* Ba2HgZnO4 in P4/mmm: PBE+D3 lowest optical phonon at the zone centre (negative if imaginary) 52.64 cm⁻¹
* cubic perovskite cesium germanium iodide: r2SCAN lattice constant a 5.961 Å, density 4.596 g/cm³, mean distance to the nearest neighbour 3.227 Å [experiment: a = 6.05 Å (cubic perovskite, 573 K)]
* InGa3Se3S in #156: SevenNet-l3i5+D3(BJ) (machine-learned potential) formation energy -0.55 eV per atom
* Cs2PtAuH6 in Fm-3m: PBE density 6.486 g/cm³, mean distance to the nearest neighbour 2.077 Å, lattice constant a 8.793 Å, mean distance from the H site to its first shell of neighbours 1.678 Å
* NbCoSn in #216, +1.5% biaxial strain parallel to (001): PET-OMat-S+D3(BJ) (machine-learned potential) energy relative to the unstrained cell 7.803 meV/atom, mean in-plane stress, positive in tension 4.840 GPa
* germanium dioxide in #141: rigid-ion Morse (force field) volume 10.2 Å³ per atom [experiment: GeO2 (P42/mnm): volume = 9.26 Å³/atom (diffraction)]
* ZrPb2O6 in #21, P = 1.5 GPa: r2SCAN volume 24.9 Å³ per atom
* SrMnCO2 in Pmmm, +2% uniaxial strain along [100]: PET-OMat-S (machine-learned potential) volume 12.7 Å³ per atom